{"formula": "tetragonal Fe2Co5Ni", "sg": "P4/mmm", "xc": "DFT (PBEsol)", "density of states within about 0.2 eV of the Fermi level [states/eV per atom]": 1.112, "spin polarisation near the Fermi level [%]": -61.58, "largest spin moment on one atom [μB]": 2.351}
{"formula": "trigonal Cu2ScAlO4", "sg": "P-3m1", "xc": "SevenNet-l3i5 (machine-learned potential)", "volume [Å³/atom]": 11.6}
{"formula": "cubic AgF", "sg": "Fm-3m", "case": "on the lattice of NaF", "xc": "r²SCAN+D4", "mean Fermi velocity [10⁵ m/s]": 2.287}
{"formula": "cubic PtSn", "sg": "Pm-3m", "case": "on the lattice of CoSn", "xc": "DFT (LDA)", "density of states within about 0.2 eV of the Fermi level [states/eV per atom]": 0.252, "mean Fermi velocity [10⁵ m/s]": 11.48, "shear modulus (Hill average) [GPa]": 52.90, "Young's modulus (Hill average) [GPa]": 152.6, "elastic constant C11 [GPa]": 459.0, "elastic constant C12 [GPa]": 431.6}
{"formula": "monoclinic Y3Sc4N7", "sg": "Cm", "case": "-1% biaxial strain in the (001) plane", "xc": "r²SCAN+rVV10", "calculated band gap [eV]": 0.39}
{"formula": "monoclinic B12GeC2", "sg": "Cm", "case": "-2.4% uniaxial strain along [001]", "xc": "HSE06@PBE", "calculated band gap [eV]": 3.43}
{"formula": "tetragonal BaPbZr2O6", "sg": "I-42m", "xc": "MACE-MPA-0 (machine-learned potential)", "formation energy [eV/atom]": -2.98}
{"formula": "tetragonal TiCoCuAl", "sg": "P4mm", "case": "+1.6% biaxial strain in the (001) plane", "xc": "WC", "density of states within about 0.2 eV of the Fermi level [states/eV per atom]": 0.757, "mean Fermi velocity [10⁵ m/s]": 2.878}
{"formula": "monoclinic Au4InSn", "sg": "C2", "case": "+1.6% biaxial strain in the (001) plane", "xc": "DFT (PBEsol)", "volume [Å³/atom]": 19.4}
{"formula": "trigonal Cd2STe", "sg": "P3m1", "xc": "PBE+D3", "remark": "doubtful: it includes the strain energy of another functional's geometry", "formation energy [eV/atom]": -0.51}
{"formula": "monoclinic Ni4Cd3Ge3", "sg": "P2/m", "case": "at 5 GPa", "xc": "DFT (PBEsol)", "density of states within about 0.2 eV of the Fermi level [states/eV per atom]": 0.337}
{"formula": "trigonal SnO2", "sg": "P3221", "xc": "HSE06@PBE", "calculated smallest direct gap [eV]": 3.392, "experiment": "SnO2 (rutile, P42/mnm): band gap 3.7 eV (0 K)"}
{"formula": "orthorhombic FeCoPdNi", "sg": "Pmmm", "xc": "MACE-MPA-0 (machine-learned potential)", "shear modulus (Hill average) [GPa]": 90.76, "Young's modulus (Hill average) [GPa]": 233.3, "Poisson's ratio (Hill average)": 0.285, "longitudinal speed of sound in a polycrystal [km/s]": 5.707, "transverse speed of sound in a polycrystal [km/s]": 3.128, "elastic Debye temperature [K]": 447.1}
{"formula": "diamond cubic Si", "sg": "Fd-3m", "case": "at 1.5 GPa", "xc": "Tersoff (force field)", "volume [Å³/atom]": 19.7, "experiment": "Si (Fd-3m) at ambient pressure: volume 20.02 Å³/atom (298 K, diffraction)"}
{"formula": "CoNiGeSi", "sg": "Pm", "case": "-1% uniaxial strain along [001]", "xc": "DFT (PBEsol)", "remark": "doubtful", "lattice constant a [Å]": 5.224, "lattice constant b [Å]": 3.246}
{"formula": "B2 TiRu", "sg": "Pm-3m", "case": "at 3 GPa", "xc": "DFT (PBE)", "volume [Å³/atom]": 14.4, "experiment": "TiRu (Pm-3m) at ambient pressure: volume 14.47 Å³/atom (diffraction)"}
{"formula": "Co6Pd", "sg": "C2/m", "xc": "WC", "net magnetic moment [μB/atom]": 1.48}
{"formula": "Hf2ZrTiO8", "sg": "C222", "case": "+3.6% biaxial strain in the (001) plane", "xc": "DFT (PBE)", "hole mass (harmonic mean over directions) [m_e]": 1.957, "energy relative to the unstrained cell [meV/atom]": 19.18, "mean in-plane stress, positive in tension [GPa]": 6.266}
{"formula": "monoclinic PtPdNi2Si4", "sg": "Pm", "case": "+2.4% biaxial strain in the (010) plane, other dimensions held", "xc": "DFT (PBEsol)", "mean distance to the nearest neighbour [Å]": 2.350, "shortest distance from Si to its first shell of neighbours [Å]": 2.325, "longest distance from Si to its first shell of neighbours [Å]": 2.796}
{"formula": "monoclinic SnGeTe2", "sg": "Pm", "case": "+1% biaxial strain in the (001) plane", "xc": "DFT (PBE)", "lattice constant a [Å]": 4.575, "lattice constant b [Å]": 4.407, "lattice constant c [Å]": 6.310, "density [g/cm³]": 5.835, "mean distance to the nearest neighbour [Å]": 2.904, "shortest distance from Ge to its first shell of neighbours [Å]": 2.836}
{"formula": "GaSe", "case": "two-dimensional crystal", "xc": "PBE0@PBE", "ionization energy [eV]": 6.68}
{"formula": "hexagonal TiCo", "sg": "P-6m2", "xc": "rSCAN", "density of states within about 0.2 eV of the Fermi level [states/eV per atom]": 1.283, "mean Fermi velocity [10⁵ m/s]": 2.338}
{"formula": "tetragonal MgCdO2", "sg": "P4/mmm", "xc": "DFT (PBEsol)", "formation energy [eV/atom]": -1.81}
{"formula": "Cu2InGaO4", "sg": "P-3m1", "xc": "DFT (r2SCAN)", "bulk modulus [GPa]": 152}
{"formula": "4H diamond (C)", "case": "+0.8% uniaxial strain along [0001]", "xc": "DFT (PBEsol)", "remark": "doubtful", "birefringence (extraordinary less ordinary index)": 0.066, "experiment": "unstrained C (graphite, P63/mmc): size of the birefringence 0.5 (single crystal)"}
{"formula": "MgNb3", "sg": "Fm-3m", "xc": "DFT (PBEsol)", "formation energy [eV/atom]": 0.30}
{"formula": "Re2S3Se", "case": "sheet", "xc": "DFT (r2SCAN)", "remark": "doubtful: the cells may differ in a second way, such as a distortion that only some of them made, so their differences needn't come from the stated change", "formation energy [eV/atom]": -0.36}
{"formula": "monoclinic GaAlP2", "sg": "Cm", "xc": "DFT (PBE)", "lattice constant a [Å]": 20.16, "lattice constant b [Å]": 3.887, "lattice constant c [Å]": 6.389, "density [g/cm³]": 3.157, "mean distance to the nearest neighbour [Å]": 2.380, "β of the conventional cell [°]": 90.00}
{"formula": "tetragonal SiGe", "sg": "I-4m2", "xc": "PW91", "bulk modulus [GPa]": 74}
{"formula": "CdZnSe2", "sg": "R3m", "xc": "DFT (PBEsol)", "calculated smallest direct gap [eV]": 0.609, "experiment": "CdZnSe2 (alloy, F-43m): band gap 2.1 eV (experimental value quoted from Adachi's 2009 compilation)"}
{"formula": "tetragonal Pb3CdTe4", "sg": "P4/mmm", "xc": "DFT (PBEsol)", "volume [Å³/atom]": 31.9}
{"formula": "trigonal Sn2GeSeTe2", "sg": "P-3m1", "xc": "PET-OMAD-S (machine-learned potential)", "formation energy [eV/atom]": -0.28}